Simulation summary

HSE06 predicts that CN5V6 (No. 164) has a volume of 9 Å³ per atom.

PET-OMAD-S (machine-learned potential) predicts that AlAsO4 (No. 63) has a bulk modulus of 104 GPa. In the lab, AlAsO4 (low-quartz type, P3121) shows a bulk modulus of 36 GPa (single crystal, single-crystal X-ray diffraction in diamond-anvil cell).

PBEsol predicts that LaPtSi (No. 109) ((001)-plane biaxial strain: -1.5%) has a volume of 21 Å³ per atom.

PET-OMat-S (machine-learned potential) predicts that IrNiPtTa (No. 119) has a volume of 15 Å³ per atom.

HSE06+D3(BJ) predicts that ordered TiS0.5Se1.5 (No. 6) ([100] axis strained uniaxially by +1.5%) has a volume of 20 Å³ per atom.

PET-OMat-S (machine-learned potential) predicts that BaGaLiNi (No. 160) has a lowest zone-centre optic mode frequency (negative when imaginary) of 46.78 cm^-1.

LC-ωPBE predicts that O3SrTi (No. 11) has a theoretical direct gap Eg,dir of 11.36 eV. When O3SrTi (cubic perovskite, Pm-3m) is measured, the smallest direct gap is 3.75 eV (Γ-Γ).

SevenNet-0 (machine-learned potential) gives Cd2Mg2SSe5Zn2 (No. 5) a volume of 26 Å³ per atom.

HSE06 gives Ag2Ga2S3Se (No. 5) a lowest zone-centre optic mode frequency (negative when imaginary) of 35.18 cm^-1.

LDA gives B2 RuZr (No. 221) a volume of 16 Å³ per atom. Measurements on it find a volume of 17.21 Å³/atom (diffraction).

MACE-MPA-0 (machine-learned potential) gives AlAuS2 (No. 84) a volume of 28 Å³ per atom.

HSE06 predicts that Al3NP2 (P63mc) (at 2.5 GPa) has an a of 3.579 Å, a unit cell dimension c of 17.75 Å, a volumetric mass density of 2.646 g/cm³, a mean NN distance of 2.110 Å, a shortest Al–neighbor distance in the first coordination shell of 1.873 Å and a largest Al–ligand distance in the first coordination shell of 2.342 Å.